DFT results

Calculations on HgCd$_2$LaSi (I4mm) with DFT (r2SCAN) yield a density of 8.415 g/cm³, a mean distance to the nearest neighbour of 2.783 Å, a lattice constant a of 4.438 Å, a lattice constant c of 11.87 Å and a mean distance from the Cd site to its 4 nearest neighbours of 2.800 Å.
With r²SCAN+D3(BJ), we obtain for CuSe2O5 (C2/c) (remark: not the ground state) a density of 4.575 g/cm³, a mean distance to the nearest neighbour of 1.726 Å, a lattice constant a of 12.31 Å, a lattice constant b of 4.908 Å, a lattice constant c of 7.823 Å and a β of the conventional cell of 112.1 °. Experiment gives it a = 12.387, b = 4.87, c = 7.992 Å (X-ray structure refinement, on the paper's own axes).
With DFT (r2SCAN), we obtain for Co$_2$ScB$_2$ (Fddd) a density of 5.561 g/cm³, a mean distance to the nearest neighbour of 2.053 Å, a lattice constant a of 5.273 Å, a lattice constant b of 8.346 Å, a lattice constant c of 10.01 Å and a mean distance from the Sc site to its 18 nearest neighbours of 2.875 Å.
Calculations on YO2 (C2/m) with DFT-PBEsol yield a density of 5.297 g/cm³, a mean distance to the nearest neighbour of 1.980 Å, a lattice constant a of 6.705 Å, a lattice constant b of 3.718 Å, a lattice constant c of 6.120 Å and a β of the conventional cell of 96.42 °.